{"compound": "SnGe2", "space_group": "Cm", "method": "PET-MAD-S 1.6 (machine-learned potential)", "volume per atom [A^3/atom]": 27.1}
{"compound": "ordered Al0.25In0.5Ga0.25P0.25As0.75", "space_group": "Pm", "method": "GGA-PBE", "volume per atom [A^3/atom]": 26.1}
{"compound": "BiSeI", "space_group": "Pnma", "observed": "volume = 32.34 Å³/atom (293 K, diffraction)", "method": "r²SCAN", "volume per atom [A^3/atom]": 35.1}
{"compound": "Nb2TaN3", "space_group": "Amm2", "method": "r²SCAN", "volume per atom [A^3/atom]": 10.8}
{"compound": "LuCsS2", "space_group": "R-3m", "method": "GGA-PBE", "volume per atom [A^3/atom]": 28.3}
{"compound": "InAgCs2Cl2F4", "space_group": "I4/mmm", "method": "PET-MAD-S 1.6 (machine-learned potential)", "volume per atom [A^3/atom]": 23.3}
{"compound": "Ag", "space_group": "Fm-3m", "observed": "volume = 16.87 Å³/atom (diffraction)", "method": "GGA-PBEsol", "volume per atom [A^3/atom]": 16.6}
{"compound": "TiLaKO4", "space_group": "P4/nmm", "observed": "volume = 14.20 Å³/atom (298 K, diffraction)", "method": "GGA-PBEsol", "volume per atom [A^3/atom]": 14.0}